rev-vdW-DF2 run on Mo3S5Te [P3m1] finished: DOS within ~0.2 eV of EF = 0.371 states/eV per atom
PET-OMAD-S (machine-learned potential) run on CuAl [P21/m] finished: average volume per atom = 13.3 Å³ per atom; vs lab value: CuAl (C2/m): volume = 14.03 Å³/atom (diffraction)
HSE06 run on BiInRb2I6 [R3] finished: CBM effective mass = 0.29 mₑ
PBEsol run on Sn2Rh [I4/mcm], constrained to the CoSn2 lattice finished: ρ0 × λ (∥ c) = 18.83 10⁻¹⁶ Ω m²
WC run on AlGa2PSb2 [P3m1], +1% isotropic strain within the (10-10) plane finished: calculated VBM–CBM gap = 0.00 eV
r2SCAN run on CoRhMo2 [Pmmm], uniaxial [001] strain of +3.6% finished: first-shell Co bond distance (max.) = 2.774 Å, average strain perpendicular to the loading direction = -0.841 %
rMS-RPBEl run on InZn2LiO4 [I-42m] finished: average volume per atom = 12.9 Å³ per atom
HSE06+D3(BJ) run on Bi2Sb2SSeTe4 [Cm], uniaxial [001] strain of +2% finished: calculated Eg^dir = 0.704 eV